hybrid DFT (HSE06) gives Fr2AgGaF6 (Fm-3m) (+0.75% biaxial strain in the (111) plane) a calculated minimum direct band gap of 4.844 eV, a total energy per atom referenced to zero strain of 0.423 meV atom⁻¹ and an avg. in-plane stress (+ = tension) of 0.492 GPa.

DFT (PBEsol) gives Hf3Cu2 (I4/mmm) (at 4 GPa) an atomic volume of 16.8 Å3/atom.

DFT (r2SCAN) gives Ga$_{2}$AlBSb$_{4}$ (R3m) a formation enthalpy of 0.02 eV per atom.

vdW-DF3-opt2 gives TaIr$_{3}$ (P6$_{3}$/mmc) (on the lattice of TaNi3) a near-Fermi-level density of states (DOS, window half-width ≈ 0.2 eV) of 0.274 states/eV per atom.

r2SCAN+rVV10+SOC predicts that Pb$_{2}$ZnSSe$_{2}$ (P3m1) has a formation enthalpy of -0.50 eV per atom.

DFT (PBEsol) gives RbICl (P$\bar{1}$) a low-frequency dielectric constant of 8.2.

When unstrained SiC (phase not stated) is measured, the band gap is 2.86 eV (single crystal, 300 K, optical absorption). GFN1-xTB (tight binding) gives 27R-SiC (-1% uniaxial strain along [0001]) a calculated VBM–CBM gap of 2.35 eV.

DFT (r2SCAN) predicts that Ni$_{2}$SiO$_{4}$ spinel (+1.6% biaxial strain in the (110) plane) has a magnetic moment of 0.57 μ_B/atom.

hybrid DFT (HSE06) predicts that VPd (Pmma) (-0.75% uniaxial strain along [100]) (remark: without LO-TO splitting) has a maximum zone-center phonon frequency (no LO-TO splitting) of 235 cm-1.

MS1 gives Pd2Au (I4/mmm) a near-Fermi-level density of states (DOS, window half-width ≈ 0.2 eV) of 1.242 states/eV per atom and a Fermi velocity averaged over the Fermi surface of 3.259 10⁵ m/s.

When LaAsO4 (I41/a) at ambient pressure is measured, a = 5.169 Å (X-ray diffraction). DFT (r2SCAN) predicts that scheelite-type LaAsO$_{4}$ (at 1.5 GPa) has a lattice parameter a of 5.174 Å, a cell length c of 11.83 Å, a density of 5.829 g/cm^3 and a mean nearest-neighbour distance of 1.828 Å.

DFT (r2SCAN) predicts that ordered Mg$_{0.5}$Cd$_{0.5}$Se (P$\bar{4}$m2) (remark: without LO-TO splitting) has a maximum zone-center phonon frequency (no LO-TO splitting) of 284 cm-1.